DFT results

Cu2GeSe2S (Imm2), (101) surface; DFT-r2SCAN (remark: on the Cu2Ge side of (101), C next to Cu, O to Ge, at a higher saddle than the lowest, with the bond at 1.27 Å); CO2 dissociation TS energy (r2SCAN): 1.52 eV
In2O2(TeO3) (P21/c); DFT-HSE06; computed direct band gap: 4.12 eV; computed electronic band gap Eg with SOC included: 4.07 eV
ericlaxmanite (Cu4O(AsO4)2); DFT-r2SCAN; ρ: 5.01 g/cm3; decomposition energy (negative if stable): 14 meV per atom; crystal binding energy relative to isolated atoms: 4.15 eV atom⁻¹
MoCr7 (R-3m), (11-23) surface; DFT-r2SCAN; surface energy σ: 2.8 J/m²
TcOs (P-6m2, No. 187), spin-restricted; DFT-r2SCAN; formation energy from the elements: -0.1 eV atom⁻¹
Sc6FeSb2 (P-62m, No. 189); DFT-r2SCAN; volume: 22 Å3/atom [experimental value: volume 21.81 Å³/atom (diffraction)]
ZrTa5C6 (C2/m); DFT-r2SCAN; formation energy from the elements: -0.8 eV atom⁻¹
TiFeCoSi (F-43m, No. 216); DFT-r2SCAN; volume: 12 Å3/atom
ZnIn2SnO6 (Ibca, No. 73); DFT-r2SCAN; high-frequency dielectric constant ε∞ (r2SCAN): 4.21
C6O3N6 (P21, No. 4); r2SCAN+rVV10; ρ: 1.81 g/cm3; decomposition energy (negative if stable): 736 meV per atom; crystal binding energy relative to isolated atoms: 5.27 eV atom⁻¹
MgAl2Se2S2 (R-3m, No. 166); evGW0; computed bandgap: 4.3 eV
YAlC (Cmcm, No. 63); vdW-DF3-opt2; volume: 16 Å3/atom